Computed values

Ni2Pt4CoMnFe4 (P4mm, tetragonal), (2+2) SL by r2SCAN meta-GGA → average volume per atom 13.2 Å³/atom
β-cristobalite SiO2 (I-42d, tetragonal) by HSE06 hybrid DFT → average volume per atom 15.5 Å³/atom; vs experiment: SiO2 (P3221): volume 12.56 Å³/atom (diffraction)
Cu2PtAg (P2/c, monoclinic), (2+2) SL by r2SCAN meta-GGA → average volume per atom 14.1 Å³/atom
BiSc2Sb (P3m1, trigonal), (2+2) SL by MACE-MPA-0 (machine-learned potential) → elastic Debye temperature θ_D 261.8 K